Calculated properties

Calculations on Cs2Pt(IO3)6 (R-3) with r2SCAN yield a computed band gap of 2.88 eV. Calculations on the (211) surface of ZrRhSi2 (Pnma) with r2SCAN yield a surface energy of 1.51 J/m2. With r2SCAN, we obtain for the (100) orthorhombic BiSc2Te surface (Pbcm) a work function of 3.44 eV. With r2SCAN+rVV10, we obtain for cubic GaRhY2 (Fm-3m) a density of 6.87 g/cm³, an energy above competing phases of 97 meV/atom, a cohesive energy of 5.11 eV/atom and a states at Fermi level of 0.49 per eV per atom. With r2SCAN+rVV10, we obtain for a neutral magnesium vacancy defect in beta-magnesium antimonide (Mg-rich) a formation energy of 2.93 eV. Calculations on triclinic O40Pb24SiTi7 (P1) with r2SCANh yield a magnetic moment of 0.00 μB/atom. Calculations on a bismuth-on-tin substitution in monoclinic NbO4Sn (Cm) with a hydrogen-like model (on r2SCAN's band mass) (remark: a hydrogen-like estimate) yield a defect's donor level, below the conduction-band bottom of 0.01 eV and a defect's deepest level, from the nearer band edge of 0.01 eV. Calculations on hexagonal CaLa5Sn3 (P63/mcm) with r2SCAN yield a density of 6.24 g/cm³, an energy above competing phases of 16 meV/atom, a cohesive energy of 4.23 eV/atom and a states at Fermi level of 0.56 per eV per atom. With r2SCAN, we obtain for monoclinic AlCa2NbO6 (P21/c) a shear modulus of 111 GPa and a Young's modulus of 277 GPa. With r2SCAN, we obtain for the (210) surface of Al5Se8 (F-43m) (remark: perhaps lowered by a distortion) a surface energy of 0.19 J/m2. Calculations on a dilute Sc impurity in orthorhombic B4Nb3 (Immm) with r2SCAN yield a heat of solution of Sc of -1.94 eV, a heat of solution of Sc at saturation of 0.17 eV and a change of volume by one atom of Sc of 1.2 Å³. Calculations on fluorite-type platinum dialuminide (Fm-3m) with r2SCAN yield a volume of 17.1 Å³/atom. As measured, it has a volume of 17.20 Å³/atom (diffraction). Calculations on the (010) orthorhombic AgAsPtS2 surface (Cmc21) with r2SCAN yield an ionization potential of 4.40 eV. Calculations on tetragonal Cu7In8SnTe16 (I-4) with HSEsol yield a computed band gap of 0.00 eV. With r2SCAN+U, we obtain for triclinic Fe3Li5O10Ti2 (P1) a bulk modulus of 126 GPa. Calculations on orthorhombic BaHf4N6 (Cmcm) with r2SCAN yield a density of 10.44 g/cm³, an energy above competing phases of 19 meV/atom and a cohesive energy of 6.89 eV/atom. Calculations on tetragonal Cu4MnTe4 (I-42m) with r2SCAN yield a density of 6.47 g/cm³, an energy above competing phases of 19 meV/atom, a cohesive energy of 3.28 eV/atom and a states at Fermi level of 0.47 per eV per atom. Calculations on orthorhombic B3Ba3BrO9Pb2 (C2221) with an estimate of Ce³⁺'s light (r2SCAN+U ΔSCF and a learned potential's force constants, scaled to measurement) yield an estimated energy of Ce³⁺'s 5d-4f emission of 3.47 eV. Calculations on monoclinic Ca7FO17Si4Ta (Pc) with HSE06 yield a computed band gap of 6.32 eV. Calculations on an interstitial fluorine atom in hexagonal C3GaTa4 (P63/mmc) with r2SCAN yield a binding energy of one added F atom of 2.14 eV, a volume that one added F atom takes up of 6.6 Å³ and a change of the cell's net moment with one F atom added of 0.00 μB. With r2SCAN, we obtain for orthorhombic Ag2In3Sr3 (Cmcm) a computed band gap of 0.00 eV. With r2SCAN, we obtain for orthorhombic Ni3Rh3Ti2 (Pmmm) a bulk modulus of 223 GPa. With r2SCAN, we obtain for cubic Ge6Rh7Sc4 (Im-3m) a magnetic moment of 0.00 μB/atom. Calculations on the (312) tetragonal PtZn5Zr surface (P4/mmm) with r2SCAN yield a surface energy of 1.54 J/m2.